formula  space group  case  method  remark  volume per atom [A^3/atom]  observed
WZrMo2S8  P-6m2  -  GFN1-xTB (tight binding)  doubtful: it relaxed to a cell whose proportions differ from the given one's by over 8%  18.4  -
BaSrCdBr6  Imm2  -  BLYP  doubtful: it relaxed to a cell whose proportions differ from the given one's by over 8%  37.8  -
SnGe8Si3  P3m1  -  GFN1-xTB (tight binding)  -  24.4  -
SrPt2In2  I4/mmm  -  r2SCAN+rVV10  -  22.8  -
Li2ScAlO4  I-42m  -  PET-OMAD-S (machine-learned potential)  -  11.0  -
Mg4NiZn3  P4/mmm  -  r2SCAN+rVV10  -  16.2  -
LaIrAl5  P4/mmm  -  vdW-DF  -  20.4  -
Mo4S2Se5Te  P3m1  -  GFN1-xTB (tight binding)  doubtful: it relaxed to a cell whose proportions differ from the given one's by over 8%  19.2  -
Mg2GaPN4  Pmn2_1  -1.6% (001) biaxial strain  PBEsol  -  10.8  -
NaTlS  P3m1  -  SCAN+rVV10  -  26.0  -
CaZn3Al  I4mm  -  r2SCAN+rVV10  -  18.8  -
In3AlAs2Bi2  P3m1  -  PET-OMat-S (machine-learned potential)  -  33.0  -
FeB-type TiSi  -  -1% (001) biaxial strain  optB86b-vdW  -  14.5  -
Hf3MoAl2  P-3m1  -  PBEsol  -  18.1  -
BaTi2O5  C2  -  r2SCAN+rVV10  -  12.6  volume 12.70 Å³/atom (293 K, diffraction)
Hf2GaN  P6_3/mmc  -  PBEsol  -  15.1  -
Rb2KNaPt2C4  Cm  -  r2SCANh  -  24.0  -
ordered ZnSe0.25Te0.75  P-4m2  -  Stillinger-Weber (force field)  -  26.9  -
ordered BeSe0.5Te0.5  P-4m2  -  SG4  -  19.3  -
RhCoP  F-43m  -  rev-vdW-DF2  -  12.7  -
ordered CdS0.75Se0.25  I4/mmm  uniaxially strained by -1% along [100]  r2SCAN-L  -  21.1  -
BaCuPF  P4/nmm  -  WC  -  18.9  -
MgSc2CSb  P4/mmm  -  SevenNet-0 (machine-learned potential)  -  18.2  -
CoCu8  I4/mmm  -  r2SCAN  -  11.5  -